When Al4SiO8 (mullite, Pbam) is measured, the band gap is 7.7 eV (single crystal, electron energy loss). r2SCAN predicts that Al4SiO8 in P21 has a computed band-gap energy of 4.97 eV.
HSE06 predicts that AgCuHgSnTe4 in I-4 (remark: without spin-orbit coupling) has a computed band-gap energy of 0.29 eV.
HSE06 gives V4SiTe4S4 in F-43m a computed band-gap energy of 0.89 eV.
G0W0 with spin-orbit coupling predicts that MgSnP2 in I-42d has a computed band-gap energy of 2.28 eV.
Measurements on SrSi6N8 (Imm2) find a band gap of 3.6 eV (powder, diffuse reflectance edge). r2SCAN+rVV10 gives SrSi6N8 in Imm2 a computed band-gap energy of 3.67 eV.
Measurements on Ba2PbO4 (I4/mmm) find an optical gap of 1.45 eV (from a Tauc plot, at an unstated temperature, by diffuse reflectance, on a powder). HSE06 gives K2NiF4-type Ba2PbO4 a computed band-gap energy of 2.47 eV.
HSE06 predicts that ScCrTeO6 in P321 has a computed band-gap energy of 4.16 eV.
HSE06 gives AgCuSe2 in C2/m a computed band-gap energy of 0.00 eV.
HSE06 gives Cu2CdGeTeSe3 in Cm a computed band-gap energy of 0.80 eV.
HSE06 gives Cs3Co2F9 in C2/c a computed band-gap energy of 4.11 eV.
HSE06 predicts that CaCu2Zn9 in I41/amd has a computed band-gap energy of 0.00 eV.
an optimally tuned hybrid with spin-orbit coupling predicts that Al2SbAs in I-42d has a computed band-gap energy of 1.88 eV.